DFT results

DFT (PBEsol) predicts that stibiocolumbite (SbNbO4) (-1% biaxial strain parallel to (001)) has a volume of 13 Å³/atom. In experiments on unstrained SbNbO4 (Pna21), the volume is 13.47 Å³/atom (diffraction). PET-OMat-S (machine-learned potential) gives cubic Ba2ZrPbO6 [#225] a volume of 16 Å³/atom. optB88-vdW gives trigonal PbTiCO [#156] a volume of 17 Å³/atom. DFT (PBE) predicts that CaCdZn10 [P6/mmm] (+3.6% uniaxial strain along [11-20]) has a volume of 18 Å³/atom. optB88-vdW predicts that NbMoSSe3 [P3m1] has a volume of 21 Å³/atom. DFT (PBE) predicts that tetragonal Ba2YTi3O8 [#123] has a volume of 13 Å³/atom. SevenNet-l3i5 (machine-learned potential) predicts that tetragonal HfTiO4 [#115] has a volume of 11 Å³/atom. PET-OMat-S (machine-learned potential) predicts that rhombohedral RuCo2NiSi8 [#160] (+1.5% biaxial strain parallel to (0001)) has a volume of 14 Å³/atom. PET-OMat-S (machine-learned potential) predicts that orthorhombic CdSn2O5 [#63] (-3% biaxial strain parallel to (001)) has a volume of 14 Å³/atom. DFT (PBEsol) predicts that chalcopyrite ZnSnAs2 [#122] has a volume of 25 Å³/atom. In the lab, it shows a volume of 25.04 Å³/atom (diffraction). CHGNet 0.3.0 (machine-learned potential) predicts that monoclinic Si3GeC2 [#9] (+1.2% biaxial strain parallel to (001)) has a volume of 13 Å³/atom. r2SCAN meta-GGA gives orthorhombic CuGaSeTe [#24] a volume of 25 Å³/atom. CHGNet 0.3.0 (machine-learned potential) gives zinc-blende InP [F-43m] a volume of 26 Å³/atom. In the lab, InP (F-43m) shows a volume of 25.41 Å³/atom (diffraction). optB88-vdW gives delta-WN [P-6m2] (+1.2% biaxial strain in the (0001) plane) a volume of 10 Å³/atom. Measurements on unstrained WN (P-6m2) find a volume of 10.23 Å³/atom (diffraction). DFT (PBE) predicts that tetragonal Mo2Pt2Cu [#107] has a volume of 15 Å³/atom. DFT (PBE) gives trigonal RuCo2 [#164] a volume of 12 Å³/atom. DFT (PBEsol) gives tetragonal Li4NH [#88] a volume of 9 Å³/atom. When it is measured, the volume is 9.79 Å³/atom (293 K, diffraction). DFT (PBEsol) predicts that trigonal MoRhNi2 [#156] has a volume of 13 Å³/atom. optB88-vdW predicts that orthorhombic Pb3S2Se [#71] (uniaxial strain ∥ [100]: +1.5%) has a volume of 29 Å³/atom. PBE+D3 gives monoclinic B6N5Sb [#8] a volume of 13 Å³/atom. MACE-MPA-0 (machine-learned potential) gives sidorenkite (Na3MnCPO7) (uniaxial strain ∥ [010]: +0.8%) a volume of 13 Å³/atom. Measurements on unstrained Na3MnCPO7 (P21/m) find a volume of 12.04 Å³/atom (diffraction). DFT (PBEsol) predicts that trigonal CuZn5O6 [#156] has a volume of 12 Å³/atom. PET-OMat-S (machine-learned potential) gives MgCoO2 [Pmmm] (+1% biaxial strain in the (100) plane) a volume of 10 Å³/atom. DFT (PBEsol) gives monoclinic Pt3NiGeSi3 [#6] (uniaxial strain ∥ [001]: +1%) a volume of 15 Å³/atom.